Computed values

Within HSE06, cubic Laves phase Co2Ta is found to have a volume of 13.6 Å³/atom. In the lab, it shows a volume of 12.59 Å³/atom (diffraction).

Within LDA, tetragonal Mo2N is found to have a net moment of 0.00 μB/atom.

the titanium germanide Ti5Ge3 [P63/mcm] was studied in r2SCAN, where its volume equals 16.1 Å³/atom. When Ti5Ge3 (P63/mcm) is measured, the volume is 16.06 Å³/atom (diffraction).

chalcopyrite MgSiP2 [I-42d] (on the r2SCAN structure) was studied in HSE06 with spin-orbit coupling, where its computed least direct gap equals 2.00 eV. Experimentally, MgSiP2 (I-42d) has a band gap of 2.34 eV (chalcopyrite, UV-vis-NIR transmittance).

Within B3LYP, the potassium gold tin sulfide K2Au2SnS4 [P-1] (on the r2SCAN+rVV10 structure) is found to have a computed band gap of 2.98 eV. Measurements on it find a band gap of 2.75 eV (triclinic).

Within revPBE+D3, B11Ba4FO20 [Cmc21] is found to have a lattice constant a of 18.986 Å, a lattice constant b of 10.771 Å and a lattice constant c of 8.682 Å. In experiments on it, a = 18.811, b = 10.715, c = 8.603 Å (296 K, diffraction, on the paper's own axes).

Within HSE06+D3, corundum-type Cr2O3 is found to have a highest phonon at Γ with LO-TO splitting of 770 cm⁻¹.

Ruddlesden-Popper O4Sr2Ti was studied in r²SCAN+D4 (remark: the highest polar mode's), where its TO phonon at Γ equals 553 cm⁻¹.

calcite-type CMnO3 was studied in HSEsol, where its isotropic shear modulus equals 49.1 GPa, its isotropic Young's modulus equals 129 GPa, its isotropic Poisson's ratio equals 0.315, its elastic constant C11 equals 228 GPa, its elastic constant C12 equals 98.7 GPa and its elastic constant C13 equals 78.6 GPa. In the lab, it shows a C11 of 224 GPa (Brillouin scattering), a C12 of 93 GPa (Brillouin scattering) and a C13 of 76 GPa (Brillouin scattering).

fluorite-type SrCl2 [Fm-3m] was studied in r2SCAN (remark: without LO-TO splitting), where its top optical phonon equals 183 cm-1.

Within revPBE+D3, MnPd intermetallic [Pm-3m] (remark: in its own antiferromagnetic order) is found to have a net moment of 0.00 μB/atom.

Within vdW-DF2, EuMnO3 [Pnma] is found to have a lattice constant a of 5.577 Å, a lattice constant b of 7.839 Å and a lattice constant c of 5.531 Å. Measurements on EuMnO3 (Pnma) find a = 5.866, b = 7.448, c = 5.34 Å (diffraction, on the paper's own axes).

Within PBE, the barium gadolinium zinc oxide BaGd2ZnO5 [Pnma] (remark: of the electrons alone, at long wavelengths) is found to have a refractive index of 2.19 and a birefringence of 0.0325.

CeIn3 intermetallic [Pm-3m] was studied in r2SCAN, where its cohesive energy equals 3.34 eV per atom.

Within BLYP, Heusler Co2TiAl [Fm-3m] is found to have a net moment of 0.25 μB/atom. Experiment gives it a saturation moment per atom of 0.185 μB (L2_1 Heusler).

cubanite (CuFe2S3) was studied in PBE+D3 (remark: D3 may have made this false), where its elastic constant C33 equals 95.5 GPa, its elastic constant C44 equals 24.0 GPa and its elastic constant C66 equals 13.5 GPa.

cubic CdF2 was studied in PBE0, where its computed band gap equals 5.90 eV. In the lab, it shows a band gap of 8.0 eV (cubic fluorite).

O6RbTe2Y [Pnma] was studied in revPBE+D3, where its volume equals 18.0 Å³/atom. Experimentally, O6RbTe2Y (Pnma) has a volume of 17.90 Å³/atom (298 K, diffraction).

Pb4(BO3)2(SO4) [P21/c] was studied in revTPSS, where its energy of formation equals -1.62 eV/atom.

Heusler-type Mn3Si was studied in SCAN, where its lattice constant a equals 5.623 Å. In experiments on it, a = 5.722 Å (cubic DO3 (ordered Fe3Al type), powder X-ray diffraction).

tenorite (CuO) was studied in SCAN, where its lattice constant a equals 4.076 Å, its lattice constant b equals 4.091 Å, its lattice constant c equals 5.132 Å and its cell angle β equals 90.66 degrees. In the lab, it shows a = 4.684, b = 3.423, c = 5.129 Å (monoclinic tenorite, 300 K, X-ray diffraction, on the paper's own axes).

Within PBEsol, fluorite-type H2Pr is found to have an energy of formation of -0.67 eV/atom. In the lab, it shows a formation enthalpy of -49.7 kcal/mol (dissociation pressure).

chalcopyrite CuAlS2 [I-42d] was studied in BLYP, where its volume equals 19.7 Å³/atom. Measurements on it find a volume of 18.57 Å³/atom (diffraction).

Within B3LYP, rock-salt SSm [Fm-3m] (4f electrons in the valence) is found to have a Debye temperature of 270 K. When it is measured, the Debye temperature is 268 K (NaCl structure, from elastic constants, from measured elastic constants).